DFT results

[PBE+D3(BJ)] In2SeS (No. 156), 2D sheet, 3L: average nearest-neighbour interatomic distance = 2.598 Å, out-of-plane distance between the outermost atoms = 21.61 Å, average spacing between adjacent layers = 8.166 Å
[PET-OMat-S (machine-learned potential)] Ni2Co2WSi7 (No. 160): polycrystalline shear modulus in the Voigt-Reuss-Hill approximation = 63.58 GPa, isotropic Young's modulus in the Voigt–Reuss–Hill (VRH) scheme = 168.2 GPa, single-crystal elastic constant C11 = 243.3 GPa, single-crystal elastic constant C12 = 113.3 GPa, single-crystal elastic constant C13 = 114.1 GPa, single-crystal elastic constant C33 = 255.7 GPa
[PBEsol] AlNbTiC (No. 164): DOS near E_F (about ±0.4 eV) = 0.338 states/eV per atom
[r²SCANh] chromium borate (No. 167), Fe substituting for Cr, on 1 of 8 sublattice sites (remark: doubtful): calculated largest eigenvalue gap in the neighborhood of the Fermi level = 2.752 eV
[PET-OMAD-S+D3(BJ) (machine-learned potential)] InSc3Y2N6 (No. 8): bulk modulus K = 189 GPa
[MS2] ScYSi2O7 (C2): electron effective mass m* = 1.77 m₀
[PBE] CrZrHfN3 (No. 107), (110) surface plane, 4.5-Å-thick slab: DOS near E_F (about ±0.2 eV) = 0.405 states/eV per atom, degree of spin polarisation around E_F = -9.98 %, maximum local spin moment = 2.410 μB
[PBE+D4] calcium diazenide (No. 139), neutral N vacancy, 24-site supercell: DOS near E_F (about ±0.4 eV) = 0.470 states/eV per atom
[SevenNet-l3i5 (machine-learned potential)] Ta3MoCo2 (Fmm2): ΔH_f = -0.23 eV per atom
[r2SCAN] WV2C3 (No. 190), (10-10) surface plane, 4.3-Å-thick slab (remark: doubtful: it includes the strain energy of another functional's geometry): E_surf = 3.26 J m⁻²
[PBE] BiSbSeTe2 (No. 11), 2D sheet, 2L: E_vac − E_VBM = 5.00 eV
[rSCAN] AlWN2 (No. 156): DOS near E_F (about ±0.2 eV) = 0.644 states/eV per atom, mean magnitude of the group velocity on the Fermi surface = 2.450 10⁵ m/s
[PBEsol] nickel trialuminide (No. 166), (11-20) surface plane, 7.2-Å-thick slab: workfunction = 4.05 eV
[PBEsol] Mo4W (No. 69), (010) surface plane, 6.7-Å-thick slab: DOS near E_F (about ±0.2 eV) = 0.912 states/eV per atom
[r2SCAN] O3-NaCoO2 (R-3m), (11-20) surface, 4.3 Å film: workfunction = 3.49 eV
[HSE06+D3(BJ)] Sc2S2Se (No. 119): calculated E_g^dir = 1.389 eV
[r2SCAN] RuPdGeSi (P21): atomic volume = 14.0 Å³ per atom
[LDA] Sc3In2N5 (Immm) (remark: doubtful: it includes the strain energy of another functional's geometry): ΔH_f = -1.35 eV per atom
[HSE06] YSc2AlN4 (I4/mmm): calculated bandgap energy = 1.37 eV
[PBEsol] hcp zinc, (10-10) surface plane, 9.2-Å-thick slab: DOS near E_F (about ±0.4 eV) = 0.275 states/eV per atom
[optB88-vdW] WNbS2Se2 (No. 156), neutral Se on the W site, 24-site supercell: DOS near E_F (about ±0.4 eV) = 0.515 states/eV per atom
[r²SCAN+D3(BJ)] SnHfS4 (No. 164): calculated largest eigenvalue gap in the neighborhood of the Fermi level = 1.384 eV, calculated occupied-unoccupied gap = 1.384 eV
[LDA] ZnCdSSe (No. 156), -1.5% biaxial strain in the (0001) plane, indexed on the ordered cell: calculated largest eigenvalue gap in the neighborhood of the Fermi level = 0.458 eV, calculated occupied-unoccupied gap = 0.458 eV [measured: Cd0.5Zn0.5S0.5Se0.5 (wurtzite, P63mc): band gap 2.43 eV (film, 300 K, optical transmission)]
[PET-MAD-S 1.6+D3(BJ) (machine-learned potential)] In3Se2S (No. 8): ΔH_f = -0.70 eV per atom